Computed values

cubic strontium tin oxide
functional: HSE
volume: 13 Å³/atom
measured: SrSnO3 (Pnma): volume = 13.07 Å³/atom (diffraction)

A15 V3Ge in Pm-3n
functional: r²SCAN+rVV10
bulk modulus: 201 GPa
measured: bulk modulus = 176.7 GPa (A15, 4 K, adiabatic)

BiScSe3 in P21/m, neutral Se monovacancy (V_Se)
functional: r²SCAN
change of the net moment by a vacancy: 0.00 μB

BaAl2Ti2O8 in P-3
functional: r²SCAN
formation energy: -3.3 eV/atom

NiGeF6 in R-3
functional: r²SCAN
magnetic moment: 0.0 μB/atom

Ho2Ni3Ir in R-3m
functional: r²SCAN
volume: 15 Å³/atom

Ho4Pd10Ga21 in C2/m, interstitial H atom (H_i)
functional: r²SCAN
remark: 4f moments left out
volume that one added H atom takes up: 3.4 Å³
change of the cell's net moment with one H atom added: 0.00 μB
binding energy of one added H atom: -0.508 eV

Mg3TeSe2 in Cc, (010) surface plane
functional: the study of adsorption in HSE06+D4 (starting from r²SCAN+rVV10's structures)
adsorption energy of O by HSE06+D4: 1.02 eV
adsorption energy of S by HSE06+D4: 0.23 eV
adsorption energy of O less that of S by HSE06+D4: 0.792 eV

Ir2Sn2Si in P63/mmc, (0001) surface plane
functional: r²SCAN
surface energy: 0.7 J/m2

Y27MgB53 in P-6m2
functional: r²SCAN
formation energy: -0.6 eV/atom

wurtz-kesterite Ag2ZnSiS4
functional: derived from HSE06, and from the study of doping limits (r²SCAN, against HSE06's band edges)
span between the two doping limits: 1.49 eV

Li2CdSnS4 in Pmn21
functional: HSE
theoretical least direct gap: 3.10 eV
measured: band gap = 3.26 eV (orthorhombic)

cubic antiperovskite Ca3BiN, (111) surface plane, against: InP
functional: r²SCAN+rVV10
semilocal ionisation energy: 3.71 eV
semilocal electron affinity: 3.02 eV

Ni3PdSn4 in P21/m
functional: r²SCAN
magnetic moment: 0.0 μB/atom

zincblende magnesium telluride, Sb replacing Te (Sb_Te)
functional: r²SCAN+rVV10, against HSE06's band edges
defect's deepest level, from the nearer band edge: 1.22 eV
defect's donor level, below the conduction-band bottom: 2.84 eV
dopant acceptor level above the valence-band top: 1.22 eV

Sr2Bi2S5 in P-3m1
functional: a fit to the RPA's screening (on r²SCAN's bands)
inverse range of the screening: 1.21 Å⁻¹

Sr4LaSe5 in I4/mmm, (001) surface plane, slab: large
functional: RPBE
adsorption energy of H by RPBE: 0.438 eV

NiIrIn in C2/m
functional: r²SCAN
formation energy: 0.0 eV/atom

Sb3TeS6 in P21/m
functional: r²SCAN+rVV10
magnetic moment: 0.0 μB/atom

Ti3MoIr2 in P-3m1, (10-13) surface
functional: r²SCAN
surface energy: 3.0 J/m2

Y3Pd2Ag3 in P-62m
functional: r²SCAN+rVV10
density: 7.78 g/cm³
energy above competing phases: 15 meV/atom
cohesive energy: 4.49 eV/atom
states at Fermi level: 0.68 per eV per atom

BiAl53N54 in R3, spin-restricted
functional: r²SCAN
density: 3.49 g/cm³
cohesive energy: 5.74 eV/atom

Sr2MnCl6 in P21/c
functional: r²SCAN+U
bulk modulus: 28 GPa

SmCo2Si2 in I4/mmm, (103) surface, no spin
functional: r²SCAN
work function: 4.0 eV